Computed values

According to SevenNet-0 (machine-learned potential), tetragonal Hg2SSe (P-4m2) has an incompressibility of 44 GPa. According to rev-vdW-DF2, hexagonal MoWSe2Te2 (P-6m2) has an a of 3.418 Å, a c lattice constant of 13.55 Å, a mass density of 8.395 g/cm^3, a mean nearest-neighbor separation of 2.643 Å, a shortest bond length from W to its first coordination sphere of 2.719 Å and a longest W bond length in the first coordination shell of 2.719 Å. According to r2SCAN, Ge2BiSb3Te8 (Cm) has a volume per atom of 31 Å^3/atom. At the PET-OMat-S+D3(BJ) (machine-learned potential) level, VNbO5 (Pm) shows a minimum optical phonon frequency ω_min at the Γ point (imaginary modes negative) of -398.3 1/cm. At the optB86b-vdW level, cubic LiZn (Pm-3m) (remark: without LO-TO splitting) shows a highest optical phonon frequency at Γ of 339 1/cm. According to PBEsol, monoclinic Ge3Sn3N8 (Pm) has a volume per atom of 14 Å^3/atom. At the PBEsol level, an atomically thin sheet of SnZrSe4 (ΔL/L_0 = +4.8% along the in-plane direction orthogonal to a shortest lattice vector, other dimensions clamped) shows a vacuum work function of 5.9 eV. At the r2SCAN level, delta-TaN (Fm-3m) shows a volume per atom of 11 Å^3/atom. As measured, TaN (P6/mmm) has a volume of 11.31 Å³/atom (diffraction).